Simulation summary

Calculations on AlGaH₂Sn₂Sr₂ (space group P3m1, no. 156) with DSH yield a theoretical direct band gap of 1.323 eV. Calculations on HfS₃SeTi (space group Cm, no. 8) (shear strain of +1.8% between the [001] and [010] directions) with r2SCAN+D3(BJ) yield a theoretical direct band gap of 0.525 eV. Calculations on a sheet of NbSe2Cl2 (-1% uniaxial strain in its plane, at right angles to a shortest lattice vector) with HSE12 yield a theoretical direct band gap of 2.506 eV. In the lab, unstrained KO3Ta (Pm-3m) shows a smallest direct gap of 4.15 eV (295 K, spectroscopic ellipsometry). Calculations on cubic KO₃Ta (shear strain of +2.25% between the [110] and [001] directions) with GGA-PBEsol yield a theoretical direct band gap of 2.621 eV. Calculations on S₁₀SnZr₄ (space group C2/m, no. 12) with revPBE0 yield a theoretical direct band gap of 2.504 eV. Experiment gives Se (P3221) a smallest direct gap of 1.95 eV (at an unstated temperature). Calculations on Se (space group C2/c, no. 15) with SOGGA yield a theoretical direct band gap of 0.464 eV. Calculations on Cd3Be2S5 (space group Imm2) with TASK yield a theoretical direct band gap of 3.295 eV. With DFT-LDA, we obtain for C₆H₂Cl₂O₄ (space group P2₁/c, no. 14) (-1% (001) biaxial strain) a theoretical direct band gap of 0.961 eV. With HSE, we obtain for Ba2Sc2O5 (space group P4/mmm) (at 9 GPa) (remark: doubtful: two programs disagree under PBEsol) a theoretical direct band gap of 3.067 eV. With SCAN+rVV10, we obtain for Be₂Cd₃STe₄ (space group Cm, no. 8) (shear strain of +3% between the [010] and [100] directions) a theoretical direct band gap of 1.430 eV. With HSE, we obtain for YLuTa2N4O2 (space group Fmm2) a theoretical direct band gap of 1.936 eV, a harmonic mean of the directional hole effective masses of 0.357 m_e and a median of the energy distribution of optical transitions of 5.735 eV. Calculations on M'-LuO₄Ta (+1.5% (010) biaxial strain) with HSE yield a theoretical direct band gap of 5.931 eV and a median of the energy distribution of optical transitions of 10.48 eV. When unstrained Ca3OSi (Pnma) is measured, the band gap is 0.87 eV (powder, diffuse reflectance). With HSE, we obtain for orthorhombic antiperovskite Ca₃OSi (space group Pnma, no. 62) (+1% (010) biaxial strain) a theoretical direct band gap of 0.596 eV, an E_strain of 1.741 meV per atom and a mean in-plane stress σ∥ (positive = tensile) of 1.419 GPa. Calculations on As₂B₅N₃ (space group Cm, no. 8) with LAK yield a theoretical direct band gap of 0.850 eV. Calculations on a sheet of ordered SnSe₀.₇₅Te₀.₂₅ (isotropic in-plane strain of +0.75%) with HSE12s yield a theoretical direct band gap of 1.486 eV and a harmonic mean of the directional hole effective masses of 0.204 m_e. With DD-r2SCANH, we obtain for ClN₃ (space group Cmc2₁, no. 36) (2 GPa) a theoretical direct band gap of 5.262 eV. With GW (G0W0 from r2SCAN), we obtain for a sheet of GaB3N2P2 (+2% uniaxial strain in its plane, at right angles to a shortest lattice vector, other dimensions held) a theoretical direct band gap of 3.822 eV. Measurements on unstrained O4PbW (scheelite, I41/a) find a band gap of 3.9 eV. Calculations on O₄PbW (space group I4₁/a, no. 88) (in the unit cell of CaWO₄) with HSE yield a theoretical direct band gap of 3.806 eV. Experimentally, Bi2S3 (Pnma) has a smallest direct gap of 1.7 eV (electrodeposited film). With HSE06+D3(BJ), we obtain for bismuthinite (Bi₂S₃) (space group Pnma, no. 62) (+3% (100) biaxial strain) a theoretical direct band gap of 2.102 eV. With WC, we obtain for Cl₂I₂K₂Mg (space group I4/mmm, no. 139) (1.5 GPa) a theoretical direct band gap of 3.769 eV. With MS0, we obtain for Cd2Be3S5 (space group I-4m2) a theoretical direct band gap of 3.071 eV. In experiments on unstrained HfO2 (monoclinic, P21/c), the smallest direct gap is 5.61 eV (powder, 300 K, diffuse reflectance). With r²SCAN, we obtain for HfO2 (space group P42/nmc) (+1.6% uniaxial strain along [110]) a theoretical direct band gap of 5.243 eV. Calculations on PdRb₂S₂ (space group Cmc2₁, no. 36) with HSE yield a theoretical direct band gap of 2.693 eV. Calculations on Pb5Se4Te (space group R3m) with HSE yield a theoretical direct band gap of 1.693 eV. Calculations on C₁₀H₆Cl₂N₂S₂ (space group P-1, no. 2) with DFT-LDA yield a theoretical direct band gap of 2.512 eV. With GGA-PBEsol, we obtain for Li₇NbO₆ (space group R3, no. 146) a theoretical direct band gap of 4.053 eV. Calculations on cyclododecasulfur (S) with SG4 yield a theoretical direct band gap of 2.276 eV. With r2SCAN0, we obtain for Ba₃CaHf₂O₈ (space group P-3m1, no. 164) (in the unit cell of Ba₃CaGe₂O₈) a theoretical direct band gap of 6.561 eV. Calculations on Cd₃S₃Se₂Sn₂ (space group R3m, no. 160) with HSE yield a theoretical direct band gap of 1.356 eV. With HSE, we obtain for SnPt3S8 (space group C2/m) (-2.4% biaxial strain in the (100) plane) a theoretical direct band gap of 2.062 eV. With LDA (VWN), we obtain for MgPbSe₂ (space group Pmmn, no. 59) a theoretical direct band gap of 1.247 eV. Calculations on CdF₆MgRb₂ (space group Fm-3m, no. 225) (+1% (001) biaxial strain) with rSCAN yield a theoretical direct band gap of 5.782 eV.